First-principles data

Experimentally, NaBePO4 (P21/c) has a volume of 10.74 Å³/atom (diffraction). According to PBE0, beryllonite (sodium beryllium phosphate) has a volume per atom of 10.8 Å^3/atom.
As measured, PtSb2 (Pa-3) has a volume of 22.28 Å³/atom (diffraction). According to HSEsol, pyrite-type platinum diantimonide has a volume per atom of 22.0 Å^3/atom.
When PtS (P42/mmc) is measured, a = 3.47, c = 6.11 Å (cooperite, 298 K, X-ray diffraction). According to r2SCAN+D3, PtS (platinum(II) sulfide) (P42/mmc) has a lattice parameter along the a axis of 3.472 Å and a lattice parameter c of 6.107 Å.
Experiment gives PbHfO3 (Pbam) a = 5.858, b = 11.722, c = 8.225 Å (diffraction, on the paper's own axes). According to HSEsol, PbHfO3 (lead hafnate) (Pbam) has a lattice parameter along the a axis of 5.822 Å, a lattice constant b of 11.653 Å and a lattice parameter c of 8.120 Å.
Experimentally, Ni2TiSn (Fm-3m) has a formation enthalpy of -0.485 eV/atom (298 K, direct reaction calorimetry). At the r2SCAN, corrected for spin-orbit coupling level, Ni2TiSn (Fm-3m) shows a formation energy per atom of -0.43 eV atom⁻¹.
As measured, CaO (Fm-3m) has a formation enthalpy of -151.9 kcal/mol, or -3.294 eV/atom (cubic). According to DFT (PBE), rock-salt calcium oxide has a formation energy per atom of -2.95 eV atom⁻¹.
Experimentally, Ag2WO4 (Fd-3m) has a highest zone-centre phonon of 912 cm⁻¹ (powder, micro-Raman). According to HSEsol, Ag2WO4 (silver tungstate) (Pnn2) (remark: without LO-TO splitting) has a maximum zone-center phonon frequency (no LO-TO splitting) of 938 1/cm.
Experimentally, ScCl3 (R-3) has a = 6.384, c = 17.78 Å (BiI3 type). According to rVV10, ScCl3 (scandium chloride) (R-3) has a lattice parameter along the a axis of 6.380 Å and a lattice parameter c of 17.441 Å.
At the r2SCAN0 level, K2AgIn3Se6 (C2/c) (structure relaxed with r2SCAN+rVV10) shows a theoretical min. direct gap of 3.03 eV.
Experiment gives VB2 (P6/mmm) a volume of 7.93 Å³/atom (295 K, diffraction). At the DFT (r2SCAN) level, AlB2-type vanadium diboride shows a volume per atom of 7.8 Å^3/atom.
At the OFR2 level, cubic Laves phase ZrMo2 shows an elastic tensor component C33 of 275 GPa, an elastic tensor component C44 of 69.8 GPa and an elastic tensor component C66 of 69.8 GPa.
According to revPBE, GdIn3 (Pm-3m) has a spin magnetic moment μS on the gadolinium atom of 7.04 μB.
In experiments on MnP4 (P-1), the volume is 14.61 Å³/atom (diffraction). According to hybrid DFT (HSE06), 2-manganese tetraphosphide has a volume per atom of 14.3 Å^3/atom.
According to optB88-vdW, skutterudite CeFe4P12 has a spin magnetic moment μS on the cerium atom of 0.00 μB.
At the vdW-DF-cx level, Ti2SnC MAX phase (P63/mmc) shows a volume per atom of 14.6 Å^3/atom.
In experiments on CdSnP2 (I-42d), the formation enthalpy is -89.8 kJ/mol. At the BLYP level, chalcopyrite cadmium tin phosphide shows a formation energy per atom of -0.14 eV atom⁻¹.
Experimentally, RbBO2 (R-3c) has a = 13.157, c = 7.743 Å (293 K). At the DFT (PBE) level, RbBO2 (rubidium metaborate) (R-3c) shows a lattice parameter along the a axis of 13.298 Å and a lattice parameter c of 8.046 Å.
When SrTiO3 (Pm-3m) is measured, the highest zone-centre phonon is 546.1 cm⁻¹ (cubic perovskite, single crystal, 300 K, FTIR reflectivity). At the PET-OMat, harmonic, on a structure that the potential relaxed and DFT didn't level, cubic strontium titanate (Pm-3m) (remark: without LO-TO splitting) shows a maximum zone-center phonon frequency (no LO-TO splitting) of 510 1/cm.
In the lab, GdFeO3 (Pnma) shows a band gap of 2.18 eV (powder, UV-vis diffuse reflectance). At the revPBE+D3 level, GdFeO3 (gadolinium orthoferrite) (Pnma) shows a theoretical band-gap energy of 0.67 eV.
Measurements on MnB2 (P6/mmm) find a formation enthalpy of -94.1 kJ/mol (hexagonal, 298.15 K). At the hybrid DFT (HSE06) level, AlB2-type manganese diboride shows a formation energy per atom of -0.21 eV atom⁻¹.
When YbAgGe (P-62m) is measured, the ordered moment is 1.62 μB (for Yb, neutron diffraction). At the BEEF-vdW level, YbAgGe (P-62m) shows a spin magnetic moment μS on the ytterbium atom of 0.00 μB.
As measured, Nb2CAs (P63/mmc) has a Debye temperature of 520 K (211 MAX phase, calorimetric). At the DFT (PBE) level, Nb2CAs MAX phase shows a longitudinal acoustic velocity (vL) of 6.84 km/s, a transverse sound velocity of 3.92 km/s and a Debye temperature TD of 529 K.
When TiSe2 (P-3m1) is measured, a = 3.535, c = 6.004 Å (octahedral). At the hybrid DFT (HSE06) level, 1T-titanium diselenide shows a lattice parameter along the a axis of 3.551 Å and a lattice parameter c of 6.709 Å.
At the BLYP level, K3NaSn3Se8 (P4/nbm) shows a formation energy per atom of -0.80 eV atom⁻¹.